First-principles data

According to DFT-LDA, rhombohedral SnGe4Se4Te [R3m, rhombohedral] has an isotropic shear modulus μ (Hill approximation) of 32.02 GPa, a Hill-averaged Young's modulus of 79.07 GPa, an elastic modulus C11 of 114.1 GPa, an elastic modulus C12 of 25.50 GPa and an elastic modulus C13 of 31.89 GPa. According to hybrid DFT (HSE06), orthorhombic BaSrIn4S4Se4 [C222, orthorhombic] (external pressure of 4 GPa) has a calculated band gap of 3.11 eV. At the WC level, cubic Mn2CoAl [F-43m, cubic] (applied [110]–[001] shear of +4.5%) (remark: doubtful: the run may have ended in a false, metastable or unconverged electronic or spin state) shows a magnetic moment of 1.84 μB per atom. Measurements on unstrained Mn2CoAl (F-43m) find a saturation moment per atom of 0.4825 μB (polycrystal, spontaneous magnetisation from isotherms at 2 K up to 10 T). According to GFN1-xTB (tight binding), cubic aluminium phosphide has a cell volume per atom of 21.5 A^3/atom.